Q: What does PBEsol give for NdRbS2 (R-3m) (sheared by +4.5% between the [0001] and [11-20] axes)?
A: The magnetic moment is 0.8 μB/atom.

Task: estimate the r2SCAN result for Bi2Te3O10 (C2/c).
Answer: cell parameter a 16.25 Å, b lattice parameter 7.828 Å, unit-cell edge length c 8.201 Å, crystal density 6.539 g/cm³, mean distance to the closest neighbouring atom 1.908 Å and lattice angle β of the conventional cell 110.7 deg

Task: estimate the HSE06 result for Co3GaC (Pm-3m).
Answer: Hill shear modulus 111.2 GPa, E_VRH 292.7 GPa, elastic stiffness constant C11 452.6 GPa, elastic stiffness constant C12 172.9 GPa, elastic stiffness constant C44 95.26 GPa and Hill-averaged Poisson ratio 0.317

Q: What does r2SCAN give for SnInO3 (P-31m) (biaxially strained by -1.6% in the (0001) plane)?
A: The median of the energy distribution of optical transitions is 6.769 eV, the strain energy E_s is 5.467 meV/atom and the mean biaxial stress (tension positive) is -3.040 GPa.

Task: estimate the vdW-DF-cx result for PtNb (Pm-3m) (remark: doubtful: it includes the strain energy of another functional's geometry).
Answer: relative total energy (Pmma phase taken as zero) 381.1 meV/atom

Task: estimate the PBEsol result for Mo2MnMgO8 (P2) (biaxially strained by +0.5% in the (010) plane).
Answer: atomic volume 11 Å³ per atom

Task: estimate the DD-r2SCANH result for carbon diselenide (CSe2) (P4_2/mnm) (at 2 GPa).
Answer: calculated E_g^dir 2.882 eV

Task: estimate the MGGAC result for Pt3NiCo2 (P3m1).
Answer: DOS near E_F (about ±0.2 eV) 0.832 states/eV per atom, spin polarisation near the Fermi level -58.74 % and maximum site-projected spin moment 2.178 μB

Task: estimate the SevenNet-0 (machine-learned potential) result for CoMo2 (I4/mcm).
Answer: lowest Γ-point phonon frequency excluding acoustic modes (imaginary reported as negative) 89.01 cm^-1

Q: What does LDA give for PdAuMn (I4mm) (remark: not the ground state; doubtful: it includes the strain energy of another functional's geometry)?
A: The enthalpy of formation is 0.0 eV atom⁻¹.

Task: estimate the AM05 result for Mn7Ge (Fm-3m).
Answer: magnetic moment 2.9 μB/atom

Q: What does HSE06+D3(BJ) give for C4H12F4O2Se2Sn2 (P-1) (at 1.5 GPa)?
A: The electron effective mass is 1.36 m0.

Q: What does HISS give for Al4Nb2Sc (I4/mmm)?
A: The DOS near E_F (about ±0.2 eV) is 0.243 states/eV per atom.

Task: estimate the r2SCAN result for Hg2Mg3SeTe4 (R3m).
Answer: electron effective mass 0.09 m0

Task: estimate the HSE06 result for tungsten (W).
Answer: atomic volume 16 Å³ per atom
When it is measured, the volume is 15.85 Å³/atom (diffraction).

Task: estimate the HSE06 result for NbAlCa2O6 (Fm-3m) (cell parameters taken from Sr2AlNbO6).
Answer: calculated E_g^dir 4.532 eV, Hill shear modulus 98.97 GPa, E_VRH 245.6 GPa, elastic stiffness constant C11 275.7 GPa, elastic stiffness constant C12 98.92 GPa and elastic stiffness constant C44 106.7 GPa

Task: estimate the HSE06+D3 result for Pt2TiS2Se4 (Cm) (cell parameters taken from ZrPt2S2Se4).
Answer: mean distance to the closest neighbouring atom 2.434 Å and mean distance d_avg of the 6 nearest atoms from the Ti site 2.507 Å

Q: What does PET-MAD-S 1.6 (machine-learned potential) give for Ca2HFBr2 (P-4m2) (remark: doubtful: it relaxed to a cell whose proportions differ from the given one's by over 8%)?
A: The elastic stiffness constant C44 is 19.88 GPa, the Hill-averaged Poisson ratio is 0.219, the longitudinal sound speed in the polycrystalline material is 3.984 km/s, the shear sound speed (polycrystalline) is 2.390 km/s and the elastic Debye temperature θ_D is 289.4 K.

Task: estimate the HSE06 result for Ir2FeCr (Pmmm) (biaxially strained by +2% in the (001) plane) (remark: doubtful: the run may have ended in a false, metastable or unconverged electronic or spin state).
Answer: maximum site-projected spin moment 3.478 μB

Task: estimate the SOGGA11 result for Zn2NiCo11Ru2 (I4/mmm).
Answer: magnetic moment 0.6 μB/atom

Task: estimate the MVS result for InBa2P2 (Cmc2_1) (biaxially strained by +0.5% in the (001) plane).
Answer: calculated energy band gap 0.0 eV

Task: estimate the PET-OMat-S (machine-learned potential) result for Sn2Cu3Au3 (Pmmm).
Answer: enthalpy of formation 0.0 eV atom⁻¹

Q: What does r2SCAN give for NbVO5 (P4/nmm)?
A: The calculated E_g^dir is 2.065 eV.

Q: What does PBEsol give for Sc2BeSiN4 (I-42m)?
A: The electron effective mass is 0.49 m0.